DFT results

2H-silver aluminium oxide, [0001], [11-20] shear strain component = +6.75% by AM05 → calculated minimum direct band gap 2.506 eV
TaTiGe2Si2 (space group F222, #22) by r²SCAN → calculated Eg 0.00 eV
Xe (xenon) (space group Im-3m, #229), under 4 GPa pressure by HISS → calculated Eg 7.98 eV; vs measured: Xe (Fm-3m) at ambient pressure: optical gap = 8.36 eV (n=1 exciton in VUV absorption)
CrCoS2Br2, freestanding sheet, +1% uniaxial strain along the shortest lattice vector by HSE → calculated Eg 1.40 eV
Hg3MgS4 (space group R3m, #160), under biaxial strain of +1.6% in the (0001) plane by HSE → strain along the (0001) plane normal -1.328 %
Cd3Be3SeTe5 (space group P3m1, #156) by r²SCAN → Debye temperature from elastic constants 218.5 K
Sn3Si3P8 (space group Pm) by LDA (remark: doubtful: it includes the strain energy of another functional's geometry) → E_form 0.15 eV atom⁻¹
rhombohedral bismuth iron oxide, [1-100], [11-20] shear strain component = +3.6% by HSE → magnetic moment per atom 0.00 μ_B/atom; vs measured: BiFeO3 (perovskite): saturation moment per atom = 0.01 μB (in a saturating field, 5 K, weak ferromagnetism of canted antiferromagnet, epitaxial film, SQUID magnetometry)
Cd2HgS2Se (space group R3m, #160) by SCAN0 → calculated Eg 1.70 eV
BiMnRb (space group P4/nmm, #129) by WC (remark: not the ground state; doubtful) → MAE (positive for easy axis) -0.959 meV atom⁻¹, volumetric magnetocrystalline anisotropy Kmc (positive for easy axis, negative for easy plane) -4.688 MJ/m³
ZnMgS2 (space group Pmc2_1, #26), ε_[010] = -2.4%, uniaxial by GGA-PBEsol → direction-averaged hole mass mh (harmonic mean) 0.605 m_e, energy relative to the unstrained structure 2.581 meV atom⁻¹, stress along the uniaxial loading direction (positive for tension) -1.576 GPa
Cd4OS3 (space group Pmn2_1, #31) by HSE → maximum distance from O to its first-shell neighbors 2.228 angstrom
Au4ScCa3 (space group P4/mmm, #123), under biaxial strain of -4.5% in the (001) plane, other dimensions fixed by r²SCAN → ⟨dNN⟩ 2.949 angstrom, shortest Au nearest-neighbour distance 2.840 angstrom, maximum distance from Au to its first-shell neighbors 3.095 angstrom
CsKZn2Bi2 (space group P-3m1) by r²SCAN → bulk modulus B 22 GPa
Y4Ce4Ba (space group I4/mmm, #139) by GGA-PBEsol → electronic density of states near the Fermi level (within about 0.2 eV) 2.490 states/eV per atom, isotropic shear modulus μ (Hill approximation) 20.90 GPa, polycrystalline Young's modulus (Hill) 52.03 GPa, elastic tensor component C11 73.68 GPa, elastic tensor component C12 1.25 GPa, elastic tensor component C13 26.71 GPa
NbPt3S3Se5 (space group P3m1), +2.25% uniaxial strain along [0001] by r²SCAN → electronic density of states near the Fermi level (within about 0.4 eV) 0.292 states/eV per atom
NiAs-type titanium(II) telluride by LDA → mean atomic volume 19.7 Å^3/atom; vs measured: volume = 20.34 Å³/atom (diffraction)
Ir5CoAl4 (space group P4/mmm) by GGA-PBEsol → E_form -0.70 eV atom⁻¹
monoclinic NaHO (space group P21/m) by RPA@r2SCAN (remark: doubtful: it includes the strain energy of another functional's geometry) → E_form -1.46 eV atom⁻¹; vs measured: NaHO (α, Cmcm): formation enthalpy = -1.474 eV/atom (298 K)
Pt2WTiSi2 (space group P2_1/m, #11) by MS0 → electronic density of states near the Fermi level (within about 0.4 eV) 0.556 states/eV per atom
CTe2 (carbon ditelluride) (space group P4_2/mnm, #136), under 2 GPa pressure by r2SCAN+D3(BJ) → calculated minimum direct band gap 1.229 eV
C14H12CoN2O10 (space group P-1, #2), under 4 GPa pressure by rVV10 (remark: doubtful: it relaxed to a cell whose proportions differ from the given one's by over 8%) → magnetic moment per atom 0.01 μ_B/atom
CaH2 (calcium dihydride) (space group Fm-3m, #225), under biaxial strain of -0.5% in the (001) plane by HSE → calculated minimum direct band gap 4.163 eV, energy relative to the unstrained structure 0.304 meV atom⁻¹, mean in-plane stress (negative in compression) -0.557 GPa
C4H6I2N2Zn (space group Cmcm) by rVV10 → calculated minimum direct band gap 3.627 eV